DFT results

Cu₄HgHf (F-43m) was studied in DFT-HSE06, where its G_VRH equals 73.23 GPa, its E_Hill equals 186.5 GPa, its single-crystal elastic constant C11 equals 223.7 GPa, its single-crystal elastic constant C12 equals 94.24 GPa, its single-crystal elastic constant C44 equals 79.53 GPa and its polycrystalline Poisson's ratio ν (Hill average) equals 0.274. CdAg2SnTe4 (I-42m) was studied in DFT-PBEsol, where its G_VRH equals 13.40 GPa, its E_Hill equals 36.54 GPa, its single-crystal elastic constant C11 equals 55.43 GPa, its single-crystal elastic constant C12 equals 39.29 GPa, its single-crystal elastic constant C13 equals 39.31 GPa and its single-crystal elastic constant C33 equals 55.00 GPa. InP was studied in DFT-PBEsol, where its G_VRH equals 31.88 GPa, its E_Hill equals 82.34 GPa, its single-crystal elastic constant C11 equals 92.81 GPa, its single-crystal elastic constant C12 equals 52.32 GPa, its single-crystal elastic constant C44 equals 43.22 GPa and its polycrystalline Poisson's ratio ν (Hill average) equals 0.291. As measured, it has a shear modulus of 34 GPa, a Young's modulus of 93.8 GPa (zincblende, isotropic polycrystal average), a C11 of 101.1 GPa, a C12 of 57.6 GPa (cubic ZnS structure), a C44 of 46 GPa (cubic ZnS structure) and a Poisson's ratio of 0.36. Within MACE-MPA-0 (machine-learned potential), Pt₅IrNb₂ (I4/mmm) is found to have a G_VRH of 103.1 GPa, an E_Hill of 273.9 GPa, a Γ-point frequency of the computational cell's topmost phonon branch of 185.5 1/cm, a mixing energy relative to NbIr₃ and NbPt₃ in the Pm-3m structure of -12.07 meV per atom, a polycrystalline Poisson's ratio ν (Hill average) of 0.329 and an aggregate compressional wave velocity VP of 4.761 km/s. Within DFT-PBEsol, ZnSrCs₂Br₆ (Fm-3m) is found to have a G_VRH of 10.46 GPa, an E_Hill of 27.59 GPa, a single-crystal elastic constant C11 of 44.13 GPa, a single-crystal elastic constant C12 of 16.00 GPa and a single-crystal elastic constant C44 of 8.57 GPa. IrCaKH₆ (F-43m) was studied in DFT (LDA), where its G_VRH equals 22.77 GPa, its E_Hill equals 58.45 GPa, its single-crystal elastic constant C11 equals 79.41 GPa, its single-crystal elastic constant C12 equals 27.68 GPa and its single-crystal elastic constant C44 equals 20.92 GPa. Within PET-OMAD-S (machine-learned potential), SnCuAu₂ (R3m) is found to have a G_VRH of 10.16 GPa, an E_Hill of 29.49 GPa, a single-crystal elastic constant C11 of 132.2 GPa, a single-crystal elastic constant C12 of 102.3 GPa, a single-crystal elastic constant C13 of 85.06 GPa and a single-crystal elastic constant C33 of 107.5 GPa. Within SevenNet-l3i5 (machine-learned potential), Bi₂AsSe₂ (C2/m) is found to have a G_VRH of 8.47 GPa, an E_Hill of 22.12 GPa, a Γ-point frequency of the computational cell's topmost phonon branch of 218.9 1/cm, a polycrystalline Poisson's ratio ν (Hill average) of 0.305, an aggregate compressional wave velocity VP of 2.034 km/s and a transverse acoustic velocity vT in polycrystalline form of 1.076 km/s. Within PET-OMAD-S (machine-learned potential), Ag₄TiMg (Cmmm) is found to have a G_VRH of 32.93 GPa, an E_Hill of 89.43 GPa, a polycrystalline Poisson's ratio ν (Hill average) of 0.358, an aggregate compressional wave velocity VP of 4.222 km/s, a transverse acoustic velocity vT in polycrystalline form of 1.988 km/s and a Debye temperature (elastic) of 260.4 K. Within DFT-HSE06, Mn₃Si (Pm-3n) (remark: doubtful) is found to have a G_VRH of 62.92 GPa, an E_Hill of 143.3 GPa, a single-crystal elastic constant C11 of 189.4 GPa, a single-crystal elastic constant C12 of 4.38 GPa, a single-crystal elastic constant C44 of 48.39 GPa and a polycrystalline Poisson's ratio ν (Hill average) of 0.139. Within HISS, In₂YCsBr₃Cl₃ (P1) is found to have a G_VRH of 2.18 GPa, an E_Hill of 5.87 GPa, a Γ-point frequency of the computational cell's topmost phonon branch of 249.5 1/cm, a mixing energy relative to CsYIn₂Cl₆ and CsYIn₂Br₆ in the R3 structure of -1.466 meV per atom, a polycrystalline Poisson's ratio ν (Hill average) of 0.347 and an aggregate compressional wave velocity VP of 1.658 km/s. Within PET-MAD-S 1.6 (machine-learned potential), ZnSiN₂ (P3m1) is found to have a G_VRH of 104.8 GPa, an E_Hill of 264.4 GPa, a single-crystal elastic constant C11 of 337.5 GPa, a single-crystal elastic constant C12 of 122.7 GPa, a single-crystal elastic constant C13 of 84.10 GPa and a single-crystal elastic constant C33 of 408.9 GPa. InAl₄P₄Sb (I-4) was studied in GFN1-xTB (tight binding), where its G_VRH equals 29.86 GPa, its E_Hill equals 78.81 GPa, its single-crystal elastic constant C11 equals 105.1 GPa, its single-crystal elastic constant C12 equals 52.22 GPa, its single-crystal elastic constant C13 equals 59.87 GPa and its single-crystal elastic constant C33 equals 101.7 GPa. Ba3ZnO (Pm-3m) was studied in MACE-MPA-0 (machine-learned potential), where its G_VRH equals 15.15 GPa, its E_Hill equals 38.19 GPa, its single-crystal elastic constant C11 equals 45.74 GPa, its single-crystal elastic constant C12 equals 16.93 GPa, its single-crystal elastic constant C44 equals 15.67 GPa and its polycrystalline Poisson's ratio ν (Hill average) equals 0.260. Within PET-OMAD-S (machine-learned potential), CdLiRbSeS (C222₁) is found to have a G_VRH of 12.01 GPa, an E_Hill of 30.87 GPa, a Γ-point frequency of the computational cell's topmost phonon branch of 350.8 1/cm, a mixing energy relative to RbLiCdS₂ and RbLiCdSe₂ in the I-4m2 structure of 3.122 meV per atom, a polycrystalline Poisson's ratio ν (Hill average) of 0.286 and an aggregate compressional wave velocity VP of 3.079 km/s. Within PET-OMat-S (machine-learned potential), AlIn₃Sb₃As (Pmm2) is found to have a G_VRH of 22.31 GPa, an E_Hill of 56.97 GPa, a polycrystalline Poisson's ratio ν (Hill average) of 0.277, a hardness (Vickers, empirical estimate) of 3.369 GPa, an aggregate compressional wave velocity VP of 3.760 km/s and a transverse acoustic velocity vT in polycrystalline form of 2.089 km/s.